Computed values

Within DD-RSH-CAM, alpha-Al2O3 [R-3c, no. 167] (based on the r2SCAN crystal structure) is found to have a calculated band-gap energy of 10.1 eV. Experiment gives it a band gap of 8.7 eV (hR10, ceramic, >99% purity).
Within AM05, V [Im-3m] is found to have a V spin moment of 0.00 μB.
Within vdW-DF3-opt2, CdI2-type TiTe2 is found to have a V/N of 26 Å3/atom. When TiTe2 (P-3m1) is measured, the volume is 26.76 Å³/atom (diffraction).
Within HSE06, Mn2ZnAs2 [P-3m1] (remark: in its own antiferromagnetic order) is found to have a magnetic moment per atom of 0.0 μB per atom.
triclinic Tl4Ta2S11 [P-1, no. 2] was studied in r2SCAN+rVV10, corrected for spin-orbit coupling, where its calculated direct gap E_g^dir equals 1.60 eV.
Within revPBE, tetragonal ZnF2 is found to have a heat of formation of -2.2 eV/atom. Experimentally, it has a formation enthalpy of -2.641 eV/atom (298 K, fluorine bomb calorimetry).
Within HSE06, BaY2CuO5 [Pnma] is found to have a Cu spin moment of 0.71 μB. Experiment gives BaY2CuO5 (Pnma) an ordered moment of 0.55 μB (orthorhombic Pnma, for Cu, neutron diffraction).
Within vdW-DF-cx, orthorhombic LiClO4 [Pnma, no. 62] is found to have a V/N of 12 Å3/atom. In experiments on it, the volume is 11.91 Å³/atom (173 K, diffraction).